| formula | symmetry | system | theory | calculated band gap [eV] | measured |
|---|---|---|---|---|---|
| tetragonal ordered W0.5Mo0.5O3 | No. 103 | - | DFT-r2SCAN | 1.20 | - |
| RhCo2Ag | P3m1 | - | revPBE | 0.00 | - |
| tetragonal F2N2TaY | No. 115 | - | HSE06@PBE | 3.28 | - |
| 1T-SnSe2 | P-3m1 | +1.5% uniaxial strain along [11-20] | GW (G₀W₀@PBE) | 0.64 | unstrained SnSe2 (P-3m1): band gap = 1.2 eV (300 K, optical absorption) |